compound & symmetry & method & remark & result & measured \\
\hline
MoN$_{6}$Nb$_{2}$Zr$_{2}$ & Cmcm & hybrid DFT (HSE06) & - & calculated least direct gap 0.46 eV & - \\
FO$_{4}$Y$_{3}$ & C2/c & hybrid DFT (HSE06) & - & calculated least direct gap 4.09 eV & - \\
In$_{2}$P$_{4}$SnZn & P$\bar{4}$2m & hybrid DFT (HSE06) & - & calculated least direct gap 1.32 eV & - \\
F$_{6}$SiZn & R$\bar{3}$ & hybrid DFT (HSE06) & - & calculated least direct gap 8.78 eV & - \\
MoO3 & P21/c & hybrid DFT (HSE06) & - & calculated least direct gap 3.31 eV; density 4.66 g/cm³ & MoO3 (Pnma): density = 4.696 g/cm³ (299 K); MoO3 (orthorhombic alpha-MoO3, Pnma): smallest direct gap = 3.2 eV (nanostructure, diffuse reflectance spectroscopy) \\
Cs$_{3}$Te$_{4}$V & Pnma & hybrid DFT (HSE06) & - & calculated least direct gap 1.73 eV & - \\
CdAlSbSe & R3m & hybrid DFT (HSE06) & - & calculated least direct gap 1.27 eV & - \\
Ba2CdTe4 & Pc & hybrid DFT (HSE06) & - & calculated least direct gap 1.21 eV; calculated band gap with spin-orbit coupling 0.00 eV & - \\
AlAuCuGaTe$_{4}$ & I$\bar{4}$ & hybrid DFT (HSE06) & - & calculated least direct gap 1.25 eV & - \\
CuO$_{2}$Tm & R$\bar{3}$m & r2SCAN+U & 4f levels left out & calculated least direct gap 3.52 eV & - \\
F$_{11}$NOP$_{2}$ & P1 & hybrid DFT (HSE06) & - & calculated least direct gap 4.87 eV & - \\
Tl4WO5 & I4 & hybrid DFT (HSE06) & - & calculated least direct gap 2.92 eV & - \\